Tersoff (force field) predicts that hexagonal-diamond germanium has a cell volume per atom of 22.6 Å3/atom. Experiment gives Ge (Fd-3m) a volume of 22.64 Å³/atom (298 K, diffraction).

DFT (PBEsol) predicts that CoNiTe2 [P-3m1] (-2% uniaxial strain along [0001]) has a cell volume per atom of 17.5 Å3/atom.

DFT (PBE) gives Ge2SnTe3 [Cm] (-2% biaxial strain in the (100) plane) a cell volume per atom of 29.3 Å3/atom.

PET-OMat-S (machine-learned potential) gives NbSi4Ti [F222] a cell volume per atom of 14.5 Å3/atom.

DFT-LDA predicts that SSeZn2 [P3m1] has a cell volume per atom of 20.2 Å3/atom.

RPBE predicts that TiAl [P-6m2] (at 12 GPa) has a cell volume per atom of 15.5 Å3/atom.

MACE-MPA-0+D3(BJ) (machine-learned potential) predicts that tin dioxide [P42/nmc] (at 2 GPa) has a cell volume per atom of 11.3 Å3/atom. Experimentally, SnO2 (P42/mnm) at ambient pressure has a volume of 11.97 Å³/atom (diffraction).

PET-OMAD-S (machine-learned potential) gives I6Na2PbSn [P4/mmm] a cell volume per atom of 46.5 Å3/atom.

SevenNet-l3i5 (machine-learned potential) predicts that alpha-gallium arsenate has a cell volume per atom of 14.6 Å3/atom. Experiment gives it a volume of 13.61 Å³/atom (173 K, diffraction).

DFT-LDA gives Ag2AlSn [P-6m2] a cell volume per atom of 19.8 Å3/atom.

GFN1-xTB (tight binding) gives In6PNAs4 [Pmm2] a cell volume per atom of 25.3 Å3/atom.

DFT-LDA gives MgO3Zn2 [P3m1] a cell volume per atom of 11.6 Å3/atom.

MACE-MPA-0 (machine-learned potential) predicts that D022 TaAl3 [I4/mmm] has a cell volume per atom of 15.3 Å3/atom. In experiments on it, the volume is 15.75 Å³/atom (293 K, diffraction).

GFN1-xTB (tight binding) gives rock-salt TiC [Fm-3m] (+3% biaxial strain in the (111) plane) a cell volume per atom of 10.2 Å3/atom. When unstrained TiC (Fm-3m) is measured, the volume is 10.13 Å³/atom (diffraction).

DFT (PBEsol) gives Pt7Li [Fm-3m] a cell volume per atom of 14.6 Å3/atom. As measured, it has a volume of 14.41 Å³/atom (diffraction).

DFT-LDA predicts that ScSi2V [Pmn21] (+2% biaxial strain in the (001) plane) has a cell volume per atom of 15.1 Å3/atom.

GFN1-xTB (tight binding) predicts that SnSi5C6 [P3m1] (-4.5% uniaxial strain along [0001]) has a cell volume per atom of 11.2 Å3/atom.

EAM (force field) predicts that Co3NiFe4 [Im-3m] (-4.5% uniaxial strain along [001]) has a cell volume per atom of 11.3 Å3/atom.

DFT (PBE) gives B4ScTa [Pmmm] a cell volume per atom of 9.4 Å3/atom.

DFT (PBEsol) predicts that CdZn3S2Te2 [Cmm2] (+0.5% uniaxial strain along [001]) has a cell volume per atom of 24.8 Å3/atom.

r2SCAN meta-GGA predicts that chalcopyrite silver indium selenide (+2% biaxial strain in the (001) plane) has a cell volume per atom of 28.3 Å3/atom. As measured, unstrained AgInSe2 (I-42d) has a volume of 27.00 Å³/atom (diffraction).

DFT (PBE) predicts that Rb2PtC2 [P-3m1] has a cell volume per atom of 27.2 Å3/atom. In the lab, it shows a volume of 26.08 Å³/atom (diffraction).

DFT-LDA predicts that HgTe4Zn3 [Amm2] (-3% uniaxial strain along [010]) has a cell volume per atom of 28.6 Å3/atom.

r2SCAN+rVV10 predicts that BiC2Ta [P63mc] has a cell volume per atom of 19.2 Å3/atom.

r2SCAN meta-GGA predicts that CdSe2Zn [P3m1] (at 6 GPa) has a cell volume per atom of 23.5 Å3/atom.

PBE+U predicts that Ba2CoB6O12 [R-3] has a cell volume per atom of 11.9 Å3/atom. When it is measured, the volume is 11.51 Å³/atom (diffraction).

DFT (PBEsol) gives thallium gallium telluride [I4/mcm] a cell volume per atom of 29.5 Å3/atom. In experiments on it, the volume is 30.48 Å³/atom (diffraction).

PET-OMAD-S (machine-learned potential) predicts that IrPdPt2Si4 [Pm] (-0.5% uniaxial strain along [010]) has a cell volume per atom of 14.5 Å3/atom.

SevenNet-l3i5 (machine-learned potential) predicts that rhombohedral CsGeCl3 [R3m] (-0.75% biaxial strain in the (0001) plane) has a cell volume per atom of 34.4 Å3/atom.

DFT (PBE) gives DySmFe17 [R3m] a cell volume per atom of 13.6 Å3/atom.

DFT (PBEsol) predicts that Ge3Sn [P21/m] (+0.8% biaxial strain in the (001) plane) has a cell volume per atom of 25.9 Å3/atom.

rev-vdW-DF2 gives Sc2O2Se [I4/mmm] (at 5 GPa) a cell volume per atom of 14.1 Å3/atom.